{"compound": "Cs₄Au₂AsBi", "space_group": "Amm2", "system": "neutral Li interstitial defect, supercell size: 32 atoms", "method": "PBEsol", "calculated largest energy gap near the Fermi level [eV]": 0.714, "calculated gap between the highest occupied and lowest unoccupied levels [eV]": 0.000}
{"compound": "vacancy-ordered double perovskite rubidium hexachlorohafnate", "space_group": "Fm-3m", "method": "TASK", "calculated largest energy gap near the Fermi level [eV]": 5.343, "calculated gap between the highest occupied and lowest unoccupied levels [eV]": 5.343}
{"compound": "hexagonal InGaO₃", "space_group": "P6₃/mmc", "method": "HSE06", "calculated largest energy gap near the Fermi level [eV]": 3.307, "calculated gap between the highest occupied and lowest unoccupied levels [eV]": 3.307, "measured": "InGaO3 (β-Ga2O3 type, C2/m): band gap = 3.3 eV (approximate)"}
{"compound": "Sc₅Al₃N₈", "space_group": "P4mm", "system": "Si at the Al position (site 2 of 2), 8.33% Si substitution", "method": "r2SCAN+rVV10", "calculated largest energy gap near the Fermi level [eV]": 0.742, "calculated gap between the highest occupied and lowest unoccupied levels [eV]": 0.000}
{"compound": "ZnCr2GeO6", "space_group": "R3", "method": "r2SCAN", "calculated largest energy gap near the Fermi level [eV]": 2.427, "calculated gap between the highest occupied and lowest unoccupied levels [eV]": 2.427}
{"compound": "B-divanadium pentoxide", "space_group": "C2/c", "system": "Sn at the vanadium position, 1-in-12 replacement", "method": "AM05", "calculated largest energy gap near the Fermi level [eV]": 1.546, "calculated gap between the highest occupied and lowest unoccupied levels [eV]": 0.000, "measured": "undoped V2O5 (orthorhombic layered (Pmmn)): optical gap = 2.38 eV (optical reflectance)"}
{"compound": "monoclinic indium orthotantalate", "system": "Pd at the Ta position, 1-in-4 replacement", "method": "HSE12s", "calculated largest energy gap near the Fermi level [eV]": 2.057, "calculated gap between the highest occupied and lowest unoccupied levels [eV]": 0.620, "total spin magnetic moment of the cell [μ_B]": 1, "maximum atom-resolved spin moment [μ_B]": 0.383}
{"compound": "InGa2P3", "space_group": "P2", "system": "neutral O interstitial, 24-atom cell", "method": "PBEsol", "calculated largest energy gap near the Fermi level [eV]": 1.170, "calculated gap between the highest occupied and lowest unoccupied levels [eV]": 1.170}